Calculated properties

[PBEsol+SOC] URhAl (P-62m, hexagonal), +1.5% uniaxial deformation along [0001]: magnetic moment = 0.49 μB/atom [lab value: unstrained URhAl (P-62m): saturation moment per atom 0.35 μB (single crystal, 2 K, SQUID magnetometry)]
[HSE06 hybrid DFT] Co₅Al₇ (Amm2, orthorhombic) (remark: doubtful: the cells may be in different spin or electronic states, so their differences needn't come from the stated change): magnetic moment = 0.49 μB/atom
[BEEF-vdW] MgCuZn₂O₄ (I-42m, tetragonal): magnetic moment = 0.12 μB/atom
[PBEsol+SOC] FeCuSi (P6₃/mmc, hexagonal) (remark: not the ground state): magnetic moment = 0.40 μB/atom
[optB86b-vdW] Cu₂MnSiSe₄ (I-42m, tetragonal): magnetic moment = 0.63 μB/atom
[r2SCAN meta-GGA] IrPt₄Ag₃ (P3m1, trigonal), (0001) plane strained biaxially by +0.5% (remark: doubtful): magnetic moment = 0.15 μB/atom
[GGA-PBEsol] IrMn (P4/mmm, tetragonal), shear strain of +1.2% between the [110] and [001] directions: magnetic moment = 0.00 μB/atom
[GGA-PBEsol] CdFe₂O₄ (cadmium ferrite) (Imma, orthorhombic), constrained to the MgFe₂O₄ lattice: magnetic moment = 0.03 μB/atom
[r²SCAN+rVV10] hcp nickel (P6₃/mmc, hexagonal) (remark: doubtful): magnetic moment = 0.73 μB/atom [lab value: Ni (Fm-3m): saturation moment per atom 0.604 μB (extrapolated to 0 K)]
[GGA-PBEsol] Rb₂CoF₆ (Fm-3m, cubic), -2.4% uniaxial deformation along [001]: magnetic moment = 0.11 μB/atom
[AM05] Ta2MnPt9 (P4/mmm), on the lattice of Zr2MnPt9: magnetic moment = 0.41 μB/atom
[HSEsol] K₃CeAs₂S₈ (P2₁/c, monoclinic), constrained to the K₃CeP₂S₈ lattice: magnetic moment = 0.07 μB/atom
[r2SCAN meta-GGA] BaCoBi₂ (Cmcm, orthorhombic), opposite spins on successive (001) layers: magnetic moment = 0.00 μB/atom
[r2SCAN meta-GGA] Ba₂CoZnO₂S₂ (P3m1, trigonal), (0001) plane strained biaxially by +1.2%: magnetic moment = 0.38 μB/atom
[WC] BaCo₂F₆ (P-31m, trigonal): magnetic moment = 0.67 μB/atom
[GGA-PBEsol] Fe₂ZnSi (P4/mmm, tetragonal), +4.5% uniaxial deformation along [001]: magnetic moment = 0.35 μB/atom